Calculated properties

compound	space group	observed	theory	result
tetragonal HfZrNi2Sn2	P-4m2, no. 115	-	PET-OMAD-S (machine-learned potential)	shear modulus (Hill average) 70.30 GPa; Young's modulus (Hill average) 177.8 GPa; highest zone-centre vibration of the computed cell 236.7 cm⁻¹; energy of mixing from HfNiSn and ZrNiSn in the F-43m structure -0.558 meV/atom; Poisson's ratio (Hill average) 0.264; longitudinal speed of sound in a polycrystal 4.848 km/s
NaPF6	Fm-3m	volume = 13.79 Å³/atom (diffraction)	vdW-DF-C09	volume 14.3 Å³/atom